DFT (PBEsol) predicts that ordered Sc0.5Ga0.5N (R-3m, no. 166) (-1% (0001) biaxial strain) has an incompressibility of 235 GPa.

PET-OMat-S (machine-learned potential) gives VMoN2 (vanadium molybdenum nitride) (Pmm2, no. 25) an incompressibility of 356 GPa.

DFT (r2SCAN) gives C1 N2 Zr3 (P-3m1, no. 164) a ρ of 6.993 g/cm3, an average nearest-neighbor distance ⟨dNN⟩ of 2.296 Å, a cell parameter a of 3.278 Å, a unit cell dimension c of 8.006 Å and an average nearest-neighbor distance at the 6-coordinate Zr site of 2.316 Å.

rVV10 predicts that C1 N2 Nb2 Ta1 (P-6m2, no. 187) has a calculated bandgap of 0.00 eV.

DFT (r2SCAN) gives WMo2Pt intermetallic (P4/mmm, no. 123) a lowest zone-center optical phonon frequency (negative if imaginary) of 124.2 cm-1.

non-SCC DFTB (tight binding) gives beta-cristobalite SiO2 (I-42d) (-1% uniaxial strain along [001]) a cell volume per atom of 14.1 A^3/atom. In the lab, unstrained SiO2 (P3121) shows a volume of 12.58 Å³/atom (diffraction).

PET-OMAD-S (machine-learned potential) predicts that ordered Mo0.5W0.5C (P-3m1, no. 164) has an elastic constant C44 of 295.4 GPa, a Voigt-Reuss-Hill Poisson ratio ν_VRH of 0.218, a longitudinal acoustic velocity (polycrystalline average) of 7.521 km s⁻¹, a shear sound speed (polycrystalline) of 4.517 km s⁻¹ and a Debye temperature from elastic constants of 683.3 K.

DFT (LDA) gives NaAgCl2 (sodium silver chloride) (P4/mmm, no. 123) a VRH shear modulus G of 14.90 GPa, a VRH Young's modulus of 40.70 GPa, a Γ-point frequency of the computational cell's topmost phonon branch of 234.3 cm-1, a Voigt-Reuss-Hill Poisson ratio ν_VRH of 0.366, a longitudinal acoustic velocity (polycrystalline average) of 4.064 km s⁻¹ and a shear sound speed (polycrystalline) of 1.869 km s⁻¹.

DFT (PBEsol) predicts that hcp Mg (P63/mmc, no. 194) (at 2 GPa) has a bulk resistivity at room temperature of 3.4 μΩ cm. In the lab, Mg (hcp, P63/mmc) at ambient pressure shows a resistivity of 4.45 μΩ cm (polycrystal, 293 K).

DFT (PBEsol) gives HfVNbN3 (hafnium vanadium niobium nitride) (I4mm, no. 107) (keeping the HfTiNbN3 lattice) a density of electronic states g(E) within roughly 0.2 eV on either side of the Fermi level of 0.556 states/eV per atom.

PET-OMAD-S (machine-learned potential) predicts that wurtzite ZnS (wurtzite-type initial configuration) has an incompressibility of 75 GPa. When it is measured, the bulk modulus is 76 GPa (single crystal).

PBE0 gives LiScS2 (R-3m) (+0.75% uniaxial strain along [1-100]) a calculated bandgap of 3.15 eV.